Simulation summary

crystal & symmetry & system & theory & remark & result & experiment \\
\hline
half-Heusler ScNiSb & F-43m & +1% biaxial strain in the (111) plane & rSCAN & - & average volume per atom 19 Å3/atom & - \\
tetragonal NaAlGe & P4/nmm & - & optB88-vdW & - & density of states within about 0.2 eV of the Fermi energy 0.136 states/eV per atom & - \\
tetragonal KNa$_{2}$CuO$_{2}$ & I4mm & external pressure of 12 GPa & GLLB-SC & - & m$_{e}$* 0.99 m0 & - \\
rhombohedral ordered In$_{0.75}$Al$_{0.25}$N & R-3m & - & DFT (LDA) & - & calculated smallest direct gap 0.854 eV & - \\
wurtzite silicon carbide & - & - & DFT-PBE & without LO-TO splitting & maximum zone-center phonon frequency (no LO-TO splitting) 827 cm⁻¹ & SiC (3-layer polytype, F-43m): highest zone-centre phonon 795 cm⁻¹ (Raman) \\
B2 YZn & Pm-3m & -1.5% uniaxial strain along [001] & DFT-PBEsol & - & product of resistivity and electron mean free path in the ab plane 10.21 10⁻¹⁶ Ω m²; (ρλ)_c 10.38 10⁻¹⁶ Ω m²; E$_{strain}$ 0.733 meV per atom; σ$_{uniaxial}$ (tensile > 0) -0.772 GPa & - \\
hexagonal TaNbMoP$_{3}$ & P-6 & - & DFT-PBEsol & - & bulk modulus 216 GPa & - \\
Li3Sb & Fm-3m & - & PBE+D3(BJ) & - & average volume per atom 16 Å3/atom & volume 17.75 Å³/atom (diffraction) \\
fcc calcium & - & biaxial ε$_{∥}$ = +1%, (111) plane & PBE+D4 & doubtful & direction-averaged Drude plasma frequency 3.947 eV; ab-plane unscreened plasma frequency 4.052 eV & - \\
wurtzite zinc sulfide & P6$_{3}$mc & external pressure of 5 GPa & DFT-PBEsol & - & m$_{e}$* 0.18 m0 & ZnS (P63mc) at ambient pressure: electron mass 0.28 m_e (experimental value quoted from Madelung's 1992 compilation) \\
tetragonal CoRuAl$_{2}$ & P4/mmm & 2:2 superlattice & DFT-PBEsol & - & average volume per atom 12 Å3/atom & - \\
ω-titanium & - & - & PET-OMat-S (machine-learned potential) & without LO-TO splitting & maximum zone-center phonon frequency (no LO-TO splitting) 211 cm⁻¹ & - \\